First-principles data

Ge4Si in I41/amd, neutral Ge vacancy (next to 4 Ge), 50-atom cell by HSE06 → computed maximum bandgap in the neighbourhood of the Fermi energy 0.318 eV, computed ε(lowest unoccupied) − ε(highest occupied) 0.000 eV; vs measured: undoped Ge0.8Si0.2 (diamond, random alloy, Fd-3m): band gap = 0.85 eV (300 K)
pyrite-type GeN2 in Pa-3, Ti substituting for Ge, 1 in 8 by DD-PBE0 → computed maximum bandgap in the neighbourhood of the Fermi energy 2.029 eV, computed ε(lowest unoccupied) − ε(highest occupied) 2.029 eV
rhombohedral Al1 Cl6 Sc1 in R3, neutral antisite Al on the Sc sublattice, periodic cell with 32 atoms by rev-vdW-DF2 → computed maximum bandgap in the neighbourhood of the Fermi energy 3.658 eV, computed ε(lowest unoccupied) − ε(highest occupied) 3.658 eV
monoclinic Cl3 Mo1 O1 in P2_1/c by PBEsol0 → computed maximum bandgap in the neighbourhood of the Fermi energy 3.232 eV, computed ε(lowest unoccupied) − ε(highest occupied) 3.232 eV, largest on-site spin moment 0.464 Bohr magnetons
cubic C6 Co1 Cs2 Li1 N6 in Fm-3m, neutral C self-interstitial, periodic cell with 32 atoms by DD-RSH-CAM → computed maximum bandgap in the neighbourhood of the Fermi energy 6.701 eV, computed ε(lowest unoccupied) − ε(highest occupied) 6.701 eV, total magnetization of the cell 2 Bohr magnetons, largest on-site spin moment 1.494 Bohr magnetons
monoclinic Mo2 O9 Zn3 in P2_1/m by HSE06 → computed maximum bandgap in the neighbourhood of the Fermi energy 4.496 eV, computed ε(lowest unoccupied) − ε(highest occupied) 4.496 eV
stannite-type Cu2HgSiTe4, Hg-site Mn, 1 in every 4 substituted by r2SCANh → computed maximum bandgap in the neighbourhood of the Fermi energy 0.776 eV, computed ε(lowest unoccupied) − ε(highest occupied) 0.776 eV, total magnetization of the cell 5 Bohr magnetons, largest on-site spin moment 4.604 Bohr magnetons
orthorhombic Al4 In3 N7 in Imm2 by HSE06 → computed maximum bandgap in the neighbourhood of the Fermi energy 1.961 eV, computed ε(lowest unoccupied) − ε(highest occupied) 1.961 eV
cubic Al6 Ca4 O13 in I-43m, Al-site Cu, 1 in every 12 substituted by HSE06 → computed maximum bandgap in the neighbourhood of the Fermi energy 3.187 eV, computed ε(lowest unoccupied) − ε(highest occupied) 3.187 eV
trigonal Ba1 O6 Ru1 Sb1 in P312 by PBE0 → computed maximum bandgap in the neighbourhood of the Fermi energy 2.683 eV, computed ε(lowest unoccupied) − ε(highest occupied) 2.683 eV, largest on-site spin moment 2.147 Bohr magnetons
monoclinic ordered MoS1.5Te0.5 in P2/m, neutral interstitial H, periodic cell with 24 atoms by SCAN+rVV10 → computed maximum bandgap in the neighbourhood of the Fermi energy 0.411 eV, computed ε(lowest unoccupied) − ε(highest occupied) 0.000 eV
α-NiMoO4, Mo-site W (site 1 of 2), 12.5% W substitution by HSE06 → computed maximum bandgap in the neighbourhood of the Fermi energy 4.220 eV, computed ε(lowest unoccupied) − ε(highest occupied) 4.220 eV, total magnetization of the cell 16 Bohr magnetons, largest on-site spin moment 1.745 Bohr magnetons; vs measured: undoped NiMoO4 (C2/m): band gap = 2.2 eV
Na2AcSbTe4 in P2/m by B3PW91 → computed maximum bandgap in the neighbourhood of the Fermi energy 1.704 eV, computed ε(lowest unoccupied) − ε(highest occupied) 1.704 eV
monoclinic Al1 Ca1 O5 Ta1 in C2/c, Al-site Ge, 1 in every 4 substituted by B3PW91 (remark: doubtful: the moment doesn't fit the electron count, so bands are partly filled on this k-mesh) → computed maximum bandgap in the neighbourhood of the Fermi energy 5.132 eV, computed ε(lowest unoccupied) − ε(highest occupied) 0.000 eV, total magnetization of the cell 0.500 Bohr magnetons, largest on-site spin moment 0.103 Bohr magnetons
monoclinic Ca1 O4 W1 in C2/c, W-site Mo, 1 in every 4 substituted by evGW0@r2SCAN → computed maximum bandgap in the neighbourhood of the Fermi energy 6.246 eV, computed ε(lowest unoccupied) − ε(highest occupied) 6.246 eV
triclinic P2 Se13 Sn12 Sr3 in P1, dopants close together by HSE06 → computed maximum bandgap in the neighbourhood of the Fermi energy 0.232 eV, computed ε(lowest unoccupied) − ε(highest occupied) 0.000 eV
monoclinic Ga2 Te5 in C2/m, neutral antisite Te on the Ga sublattice, periodic cell with 35 atoms by BEEF-vdW → computed maximum bandgap in the neighbourhood of the Fermi energy 0.434 eV, computed ε(lowest unoccupied) − ε(highest occupied) 0.000 eV; vs measured: Ga2 Te5 (I4/m): smallest direct gap = 1.36 eV (film, optical absorption corrected for scattering)
monoclinic Hg1 Te3 Zn2 in Cm by r2SCAN → computed maximum bandgap in the neighbourhood of the Fermi energy 0.887 eV, computed ε(lowest unoccupied) − ε(highest occupied) 0.887 eV
orthorhombic Ge1 N4 Si1 Zr1 in I2_12_12_1, neutral N vacancy (4-fold site), periodic cell with 28 atoms by HSE06 → computed maximum bandgap in the neighbourhood of the Fermi energy 0.846 eV, computed ε(lowest unoccupied) − ε(highest occupied) 0.783 eV, total magnetization of the cell 1 Bohr magnetons, largest on-site spin moment 0.073 Bohr magnetons
orthorhombic Ag3 As1 S4 in Pmn2_1, Ag-site Bi (site 1 of 2), 1 in every 12 substituted by B1WC → computed maximum bandgap in the neighbourhood of the Fermi energy 1.838 eV, computed ε(lowest unoccupied) − ε(highest occupied) 1.838 eV
CsHf2Br9 in P2/c by r2SCAN0 → computed maximum bandgap in the neighbourhood of the Fermi energy 5.253 eV, computed ε(lowest unoccupied) − ε(highest occupied) 5.253 eV
InBiTe in Pnma, Sb substituting for Te, 1 in 8 by r2SCAN (remark: doubtful) → computed maximum bandgap in the neighbourhood of the Fermi energy 0.582 eV
tetragonal ordered Ga0.4Al0.6Sb in I-4m2 by HSE06 → computed maximum bandgap in the neighbourhood of the Fermi energy 1.446 eV, computed ε(lowest unoccupied) − ε(highest occupied) 1.446 eV
ScAlO3 perovskite, Al-site Ta, 1 in every 8 substituted by optB88-vdW → computed maximum bandgap in the neighbourhood of the Fermi energy 3.442 eV, computed ε(lowest unoccupied) − ε(highest occupied) 0.459 eV